First-principles data

At the DFT-PBEsol level, Pb substituting for Sn in Ag7Sn (Fm-3m) (1 in 4) shows a substitution energy E_sub of 0.65 eV.
At the optB88-vdW level, the (100) surface of InAlS2 (C2) (20.0 Å film) (remark: doubtful: it includes the strain energy of another functional's geometry) shows a surface energy per unit area of 0.24 J m⁻².
According to DFT-HSE06, yttrium on the calcium site in ordered Ba0.5Ca0.5S (P6_3/mmc, No. 194) (substitution level 1/8) (remark: doubtful: it includes the strain energy of another functional's geometry) has a substitution energy E_sub of 0.28 eV.
According to SOGGA, WTi2SiC4 (Pm) has an electronic DOS in a window of about ±0.4 eV centered on the Fermi energy of 0.358 states/eV per atom.
According to SCAN+rVV10, lead on the aluminum site in ordered YIn0.5Al0.5N2 (Pm, No. 6) (substitution level 1/4) (remark: doubtful: it includes the strain energy of another functional's geometry) has a substitution energy E_sub of 3.64 eV.
At the HISS+SOC level, a sheet of Ga4Se3S (Pmc21) (2 layers) shows a theoretical smallest direct gap of 2.879 eV.
According to PET-MAD-S 1.6 (machine-learned potential), Zn substituting for Ir in Y3Ir2AgIn3 (P31m) (1 in 6) has a substitution energy E_sub of 0.38 eV.
At the DFT-PBEsol level, palladium on the copper site (site 4 of 4) in Ag3Cu2 (P4mm, No. 99) (substitution level 1/16) shows a substitution energy E_sub of -0.47 eV.
According to r²SCAN+SOC, RhPtPd2Ga2(110) surface (Pmc2_1, No. 26) (t_film = 10.8 Å) (remark: doubtful: it includes the strain energy of another functional's geometry) has a surface energy per unit area of 1.84 J m⁻².
At the DFT-PBEsol level, titanium on the tin site in Pd6SnTe2 (Cm, No. 8) (substitution level 1/4) shows an electronic DOS in a window of about ±0.4 eV centered on the Fermi energy of 0.453 states/eV per atom.
At the MACE-MPA-0+D3(BJ) (machine-learned potential) level, CdTiTeO6 (P312) shows a C44 of 45.44 GPa, a Hill-averaged Poisson ratio of 0.311, a polycrystalline longitudinal sound velocity of 5.960 km s⁻¹, a polycrystalline transverse sound velocity of 3.123 km s⁻¹ and a Debye temperature Θ_D from the average sound velocity of 449.7 K.
According to DFT-r2SCAN, AlIn3S4 (Pm) (remark: doubtful: it relaxed to a cell whose proportions differ from the given one's by over 8%) has a reciprocal of the direction-averaged inverse hole effective mass of 0.818 m_e, a VRH shear modulus G of 18.77 GPa, a Hill-averaged Young's modulus of 45.04 GPa, a highest phonon frequency at q = 0 for the cell used in the calculation of 424.2 1/cm, an E_mix (ref. InS and AlS, both Pnnm) of 5.439 meV atom⁻¹ and a Hill-averaged Poisson ratio of 0.200.
At the DFT-PBEsol level, Bi substituting for Cd (site 2 of 3) in Cd2HgS3 (P1) (1 in 12) shows a substitution energy E_sub of 1.88 eV.
According to DFT-HSE06, Ag substituting for Ca in LiCaAlN2 (P21/c) (1 in 8) has a lattice parameter a of 5.766 Å, a lattice parameter b of 6.814 Å, a c lattice constant of 5.750 Å, an average distance from the dopant site to its 12 nearest neighbors of 2.719 Å and a volumetric strain based on volume per atom of -0.410 %.
At the DFT-HSE06 level, Hf2CN (P4/nmm, No. 129) (remark: doubtful: it includes the strain energy of another functional's geometry) shows a formation energy from the elements of -1.48 eV per atom.
According to DFT-PBEsol, AgCu6(100) surface (Immm, No. 71) (t_film = 5.3 Å) has a work function Φ of 4.53 eV.
According to vdW-DF2, a (100)-oriented film of Y2Pd2In (~8 Å thick, outermost Pd replaced by Ge) has an electronic DOS in a window of about ±0.2 eV centered on the Fermi energy of 0.633 states/eV per atom.
According to DFT-HSE06, BaCa2Zn2Ga2(11-20) surface (R-3m, No. 166) (t_film = 6.8 Å) has a theoretical E_gap of 0.00 eV.
According to PET-OMat-S (machine-learned potential), MgZr6Sn (P-6m2, No. 187) has a formation energy from the elements of -0.18 eV per atom.
At the DFT-r2SCAN level, an isolated sheet of ordered ReS0.5Se0.5Te (P-1, No. 2) (1-layer-thick film) (remark: doubtful: it includes the strain energy of another functional's geometry) shows a formation energy from the elements of -0.35 eV per atom.
According to B3PW91, MgCd3Se2Te2 (Cm) has a theoretical E_gap of 1.98 eV.
At the r²SCAN+D3(BJ) level, an isolated sheet of ReTe2 (P-1, No. 2) (N = 2 layers) shows an electron affinity χ of 3.84 eV.
At the rev-vdW-DF2 level, Nb4GaC2P(11-20) surface (P-6m2, No. 187) (t_film = 8.0 Å) (remark: doubtful: it includes the strain energy of another functional's geometry) shows a surface energy per unit area of 2.76 J m⁻².
At the DFT-PBEsol level, Hf3Rh2CuGaAl2 (Amm2) shows a volume per atom of 16.2 Å³ per atom.
According to DFT-PBEsol, Pt2Ga2Al(11-20) surface (P-3m1, No. 164) (t_film = 12.7 Å) has an electronic DOS in a window of about ±0.2 eV centered on the Fermi energy of 0.304 states/eV per atom.
At the DFT-r2SCAN level, Zn substituting for Ge in Y5Ge3 (P63/mcm) (1 in 12) shows a lattice parameter a of 8.494 Å, a c lattice constant of 6.481 Å, an average distance from the dopant site to its 11 nearest neighbors of 3.227 Å and a volumetric strain based on volume per atom of 0.543 %.
According to DFT-PBEsol, arsenic on the antimony site in ordered In0.75Al0.25P0.75Sb0.25 (Cm, No. 8) (substitution level 1/4) has a theoretical maximum bandgap in the neighbourhood of the Fermi energy of 0.430 eV and a theoretical ε(lowest unoccupied) − ε(highest occupied) of 0.430 eV.
At the PET-OMat-S (machine-learned potential) level, FeNbGe2 (P4/nmm, No. 129) shows a VRH shear modulus G of 53.80 GPa, a Hill-averaged Young's modulus of 142.0 GPa, a C11 of 178.0 GPa, a C12 of 149.1 GPa, a C13 of 87.24 GPa and a C33 of 187.8 GPa.
According to DFT-HSE06, a neutral molybdenum self-interstitial in MoO2Cl2 (Cc, No. 9) (30-atom supercell, elemental reference states) (remark: doubtful: it includes the strain energy of another functional's geometry) has a defect formation enthalpy ΔH_f of -0.13 eV.
At the evGW@r²SCAN level, RbBr (R3m, No. 160) shows a theoretical E_gap of 7.34 eV. In the lab, RbBr (Fm-3m) shows an optical gap of 6.6 eV (lowest absorption peak).
According to DFT-PBEsol, Y4SiPTe2 (P2/m, No. 10) has a polycrystalline transverse sound velocity of 2.905 km s⁻¹ and a Debye temperature Θ_D from the average sound velocity of 325.4 K.
At the DFT-PBEsol level, a neutral tungsten-site vacancy (4-fold site) in KNdW2O8 (C2/m, No. 12) (periodic cell with 24 atoms) shows a net spin magnetisation per cell of 6 μB and a max. atomic spin moment m_s of 2.908 μB.